La8Te (P-62m), (11-20) in-plane biaxial strain of +1.5%; PBEsol; atomic volume 34.4 A^3/atom
Hg2BaAs2 (I4/mmm), +1.2% uniaxial strain parallel to [110]; WC; atomic volume 25.1 A^3/atom
Zn6S3SeTe2 (P3m1), +1.6% biaxial strain in the (0001) plane; Stillinger-Weber (force field); atomic volume 23.8 A^3/atom
CdSiMoO6 (P312); LAK; atomic volume 11.5 A^3/atom
CSiO4 (I41md), +1.2% uniaxial strain parallel to [110]; PET-OMat-S (machine-learned potential); atomic volume 9.8 A^3/atom
AlZr6Sb (C2/m), (001) in-plane biaxial strain of -2%; SevenNet-l3i5 (machine-learned potential); atomic volume 21.7 A^3/atom
Zn2HgCdS4 (P1), ordered Cm structure with 46% unlike-atom pairs; PBEsol; atomic volume 22.1 A^3/atom
calcite-type VBO3; CHGNet 0.3.0 (machine-learned potential); atomic volume 9.4 A^3/atom; vs experimental value: volume = 8.64 Å³/atom (diffraction)
CuAgWTi (P4mm); PET-OMat-S (machine-learned potential); atomic volume 15.6 A^3/atom
InGaPSb (Pmm2), -2.4% biaxial strain in the (001) plane; PW91; atomic volume 27.8 A^3/atom
SnInAg9Au (P4mm), -1% uniaxial strain parallel to [001]; PBE; atomic volume 18.9 A^3/atom
pyrochlore Mn2Y2O7, (001) in-plane biaxial strain of -1.5%; SevenNet-l3i5 (machine-learned potential); atomic volume 11.3 A^3/atom; vs experimental value: unstrained Mn2Y2O7 (Fd-3m): volume = 11.06 Å³/atom (298 K, diffraction)
HgZnSe2 (P3m1), -2.4% uniaxial strain along [1-100]; PBEsol; atomic volume 25.3 A^3/atom
Ga2InScO6 (R3), (0001) in-plane biaxial strain of +0.8%; MACE-MPA-0 (machine-learned potential); atomic volume 11.3 A^3/atom
Mn2OSeI2 (Pmm2); rev-vdW-DF2; atomic volume 24.6 A^3/atom
ZnBa2As2 (Ibam); PBEsol; atomic volume 29.6 A^3/atom; vs experimental value: volume = 30.14 Å³/atom (200 K, diffraction)